Simulation summary

AgAsO₃ in R3m, #160
functional: SCAN
theoretical lowest direct bandgap: 0.471 eV

LaF₃ (lanthanum(III) fluoride) in Pnma, #62, uniaxial strain ∥ [100]: +1%
functional: PBEsol
theoretical lowest direct bandgap: 6.201 eV
expt.: unstrained LaF3 (P-3c1): band gap = 9.7 eV

SnMgO₂ in P4mm, #99
functional: HSE06@PBE
theoretical lowest direct bandgap: 2.787 eV

Hf₃Se₅Te, free-standing 2D crystal, ε = +1.6% along the shortest lattice translation, zero transverse strain
functional: PBE
theoretical lowest direct bandgap: 1.212 eV

SiO₂ (silicon(IV) oxide) in P6₂22, #180, uniaxial [0001] strain of +1%, laterally clamped
functional: PBE
theoretical lowest direct bandgap: 5.649 eV
expt.: unstrained SiO2 (P42/mnm): optical gap = 8.75 eV (single crystal, 290 K, optical absorption threshold)

Mg₃S₂Se in I4/mmm, #139
functional: revPBE
theoretical lowest direct bandgap: 2.939 eV

LiOH in P4/nmm, +2% biaxial strain in the (001) plane
functional: HSE06@PBE
theoretical lowest direct bandgap: 6.062 eV

NaLi₃C₂O₆ in C2/m, #12, under 4 GPa
functional: HSE06@PBE
theoretical lowest direct bandgap: 6.477 eV

Pb₂HfTiO₆ in Amm2, #38
functional: PBEsol
theoretical lowest direct bandgap: 2.683 eV

Ge₃Si in P-4m2, #115
functional: RPBE
theoretical lowest direct bandgap: 0.492 eV

AlB₃N₄ in Amm2, #38
functional: HSE06
theoretical lowest direct bandgap: 4.219 eV

MgZnGe2O6 in R3, -0.8% uniaxial strain along [11-20]
functional: HSE06@PBE
theoretical lowest direct bandgap: 4.957 eV

MgCdAsCl in P-6m2, #187
functional: HSEsol
theoretical lowest direct bandgap: 0.487 eV

AlN (aluminium nitride), free-standing 2D crystal, uniaxial strain of +0.8% parallel to the shortest primitive vector
functional: PBE0@PBE
theoretical lowest direct bandgap: 5.556 eV

CdHgS₂ in R3m, #160
functional: rSCAN
theoretical lowest direct bandgap: 0.547 eV

Janus SnSSe in P3m1, #156
functional: LDA (VWN)
theoretical lowest direct bandgap: 0.979 eV